Computed values

BEEF-vdW predicts that MgCd₂HgTe₄ [P3m1, no. 156] (P3m1 chemical order, 20% hetero-pairs) has a calculated band gap of 0.3 eV.
r2SCAN predicts that Pd₈Ag [I4/mmm, no. 139] has a density of states within about 0.2 eV of the Fermi level of 1.643 states/eV per atom.
PET-OMat-S (machine-learned potential) predicts that TiMoRuCo₃ [R3m, no. 160] has a volume of 13 Å³/atom.
r2SCAN predicts that ZrPtNi₃Pd [R3m, no. 160] has a volume of 14 Å³/atom.
r2SCAN gives SrPtNi₄ [P-6m2, no. 187] (remark: doubtful) a volume of 15 Å³/atom.
PET-OMat-S (machine-learned potential) gives MnCoLi₂ [P4/mmm, no. 123] (remark: doubtful: the cell is unstable against strain in DFT) an elastic constant C11 of 28.80 GPa, an elastic constant C12 of 62.98 GPa, an elastic constant C13 of 29.81 GPa, an elastic constant C33 of 95.81 GPa and an elastic constant C44 of 32.45 GPa.
PET-OMAD-S (machine-learned potential) gives SrCaSnGeSe₄ [P-1, no. 2] a transverse speed of sound in a polycrystal of 2.266 km/s and an elastic Debye temperature of 251.0 K.
optPBE-vdW predicts that MoCo₄Al₅ [P4/mmm, no. 123] (-2.4% (001) biaxial strain) (remark: doubtful) has an energy relative to the unstrained cell of 4.052 meV/atom.
PBEsol+DMFT gives β-FeB [Pnma] a largest lasting moment of a d shell in the paramagnet of 0.911 μB, a largest instantaneous moment of a d shell of 1.911 μB and a mass enhancement of the quasiparticles of 2.305.
rVV10 gives CO2 [P42/mnm] (at 2 GPa) a calculated smallest direct gap of 6.904 eV.
BLYP gives MoWCo₄Ni₂ [Cmmm, no. 65] (-1.2% (010) biaxial strain) a density of states within about 0.2 eV of the Fermi level of 1.134 states/eV per atom.
Measurements on LaPO4 (P21/c) find a band gap of 8.7 eV. SOGGA11-X predicts that LaPO4 [I41/a] has a calculated smallest direct gap of 9.361 eV.
r2SCAN gives CrZnO2 [R-3m] (on the lattice of MoZnO2) a density of states within about 0.2 eV of the Fermi level of 0.417 states/eV per atom, a mean Fermi velocity of 3.047 10⁵ m/s, a spin polarisation near the Fermi level of 73.03 % and a largest spin moment on one atom of 2.508 μB.
PBEsol predicts that Ba₃LaZn₄ [P4/mmm, no. 123] has a formation energy of -0.2 eV/atom.
r2SCAN gives Ag₃Co₃Al [R3m, no. 160] (ferromagnetic configuration) (remark: doubtful) a formation energy of 0.2 eV/atom.
GFN1-xTB (tight binding) predicts that wurtzite InN [P63mc] has a lowest optical phonon at the zone centre (negative if imaginary) of 67.90 cm⁻¹.
PET-MAD-S 1.6 (machine-learned potential) gives Y₅Ti₃N₈ [R-3m, no. 166] (remark: without LO-TO splitting) a highest zone-center phonon of 642 cm-1.
PET-OMat-S (machine-learned potential) predicts that BaAgZn₂ [R-3m, no. 166] has a lowest optical phonon at the zone centre (negative if imaginary) of 39.82 cm⁻¹.
r2SCAN gives U₂CoS₅ [C2/c, no. 15] (under biaxial strain of +4.5% in the (001) plane, other dimensions fixed) a magnetic moment of 0.6 μB/atom.
PBEsol predicts that HfVCr₂N₂ [Amm2, no. 38] has a calculated band gap of 0.0 eV.
r2SCAN predicts that Au2Al [P63/mmc] has a density of 14.07 g/cm³, a mean distance to the nearest neighbour of 2.676 Å, a lattice constant a of 4.514 Å, a lattice constant c of 5.628 Å and a mean distance from the Au site to its first shell of neighbours of 2.896 Å.
optB86b-vdW predicts that TiCoNiAl [P42/mmc] has a density of states within about 0.4 eV of the Fermi level of 0.815 states/eV per atom.
r2SCAN predicts that Sc₆Sn₂S [P-3m1, no. 164] has a formation energy of -0.8 eV/atom.
rev-vdW-DF2 predicts that Mn₂IrCo₃Ga₂ [P-4m2, no. 115] (remark: doubtful: it includes the strain energy of another functional's geometry) has a formation energy of -0.2 eV/atom.
PET-OMat-S (machine-learned potential) predicts that SrNiGe2 [Cmcm] (-1.2% biaxial strain in the (010) plane) has an energy relative to the unstrained cell of 2.042 meV/atom and a mean in-plane stress, positive in tension of -1.337 GPa.
PET-OMat-S (machine-learned potential) predicts that VWGe [P4/nmm, no. 129] (remark: without LO-TO splitting) has a highest zone-center phonon of 263 cm-1.
HSE06 predicts that TaSnS₃Se [Pm, no. 6] (remark: doubtful: it includes the strain energy of another functional's geometry) has a formation energy of -0.7 eV/atom.
r2SCAN gives hexagonal tantalum diboride (under biaxial strain of +3% in the (10-10) plane, other dimensions fixed) a reflectance at 589 nm of 70.63 %, a refractive index at 589 nm of 2.041, an extinction coefficient at 589 nm of 4.307, a refractive index at 193 nm of 2.219 and an extinction coefficient at 193 nm of 2.010.
mBEEF predicts that Pd₉NiIn₂ [P4/mmm, no. 123] has a calculated band gap of 0.0 eV.
PBEsol predicts that La₂SiO₂ [I4/mmm, no. 139] has a lowest optical phonon at the zone centre (negative if imaginary) of 119.5 cm⁻¹.
In experiments on unstrained U3O8 (C222), the volume is 15.08 Å³/atom (diffraction). r2SCAN predicts that U3O8 [Cmmm] (+1.5% biaxial strain in the (010) plane) has a volume of 16 Å³/atom.
As measured, InS (Pnnm) has an electron mass of 0.4 m_e (orthorhombic). TASK gives orthorhombic InS [Pnnm] an electron effective mass of 0.27 m_e.